Simulation summary

TmCoGe [Pnma], (101) surface, no spin | PBEsol | work function Φ 3.15 eV
Ca5Sb2Te2 [Cmce] | r²SCAN+rVV10 | volume per atom 31.1 Å^3/atom
(010) Ga3SiCN3 surface [Pmn2_1, orthorhombic] | r2SCAN | specific surface energy 2.08 J/m^2
(010) Mn6Co5Ga surface [Cmmm, orthorhombic] | RPBE | RPBE ΔE_ads(*H) -0.65 eV | RPBE ΔE_ads(*N) -1.01 eV | RPBE adsorption energy of H relative to that of N 0.362 eV
Pd8AuBi2 [C2/m], (100) surface | RPBE | RPBE ΔE_ads(*O) 1.96 eV | energy of adsorption of CO (GGA-RPBE) -1.29 eV | E_ads(O) − E_ads(CO) (RPBE) 3.25 eV
Zr4AlC2 [Cmcm, orthorhombic] | PBEsol | net magnetic moment μ 0.00 Bohr magnetons per atom
GaAlSb2 [R3m, rhombohedral] | a fit to the RPA's screening (on r²SCAN's bands) | screening wave vector 1.14 Å⁻¹
Sc4AgCd3 [P4/mmm], (103) surface | r2SCAN | work function Φ 3.74 eV
Ta2Ni3Se8 [Pbam, orthorhombic] | r²SCAN+rVV10 | calculated density 7.21 g/cm3 | ΔE vs. competing phases -31 meV/atom | cohesive energy 4.76 eV per atom
Ru2Pt3 [R-3m], (0001) surface | r2SCAN | specific surface energy 1.32 J/m^2
HfCuSi2 [P4/nmm, tetragonal] | PBEsol | ΔEf -0.55 eV per atom
Ta2B [I4/m], (121) surface | r2SCAN | specific surface energy 3.31 J/m^2
Mg3V2O8 [C2/m] | r2SCAN | bulk modulus 127 GPa
(011) HfGa surface [Pbcm, orthorhombic] | r2SCAN | work function Φ 4.13 eV
Ag8Al3 [C2/m, monoclinic], V_Al⁰ center | r2SCAN | net magnetic moment of the vacancy supercell relative to the pristine supercell 0.00 μ_B
(001) HfTeSe surface [P2_1/m, monoclinic] | r²SCAN+rVV10 | specific surface energy 0.15 J/m^2
LuAP (LuAlO3), (121)-oriented surface | r2SCAN | VBM depth below vacuum 6.62 eV
(20-1) SbB3O6 surface [C2, monoclinic] | r²SCAN+rVV10 | specific surface energy 0.78 J/m^2
CaMg2N2 [P-3m1, trigonal] | HSE06 | calculated bandgap 3.27 eV [lab value: band gap = 3.2 eV (trigonal P-3m1, powder, 300 K, diffuse reflectance)]
(21-34) Ca3UO6 surface [R-3, rhombohedral] | r2SCAN | specific surface energy 1.07 J/m^2
SmBiO4 [C2/c, monoclinic] | r2SCAN | calculated density 8.46 g/cm3 | ΔE vs. competing phases 7 meV/atom
Nb2B [P-3m1] | r2SCAN | calculated density 7.40 g/cm3 | cohesive energy 6.70 eV per atom | density of states at the Fermi level 0.657 per eV per atom
BaDy2O4 [Pnma], (001) surface | r2SCAN (remark: 4f levels left out) | VBM depth below vacuum 4.86 eV
(221) L12 CrPd3 surface | r2SCAN | work function Φ 4.56 eV
KSnAs [P6_3mc, hexagonal] | an optimally tuned hybrid (PBE-based) | optimally tuned short-range exact-exchange fraction 27.0 % | WF spread Ω for the orbital used to tune the hybrid 5.66 Å²
Ba3N [P6_3/mcm, hexagonal] | r²SCAN+rVV10 | net magnetic moment μ 0.00 Bohr magnetons per atom
SrPdIn [Pnma, orthorhombic] | r²SCAN+rVV10 | calculated density 6.99 g/cm3 | ΔE vs. competing phases -16 meV/atom | cohesive energy 3.73 eV per atom | density of states at the Fermi level 0.48 per eV per atom
Na2Mg2C12O12·2H2O [P2_1/c, monoclinic] | r2SCAN | bulk modulus 47 GPa
(103) HoCo2Si2 surface [I4/mmm, tetragonal], no spin | r2SCAN | work function Φ 4.19 eV
Ta2Ni7 [C2/m, monoclinic] | r2SCAN | rigidity modulus 97 GPa | E-modulus 257 GPa
GeW2O8 [P2/c, monoclinic] | HSE06 | volume per atom 11.2 Å^3/atom
cubic BaSnO3 | DD-r²SCANH with spin-orbit coupling | calculated bandgap 3.71 eV [lab value: band gap = 3.1 eV (perovskite)]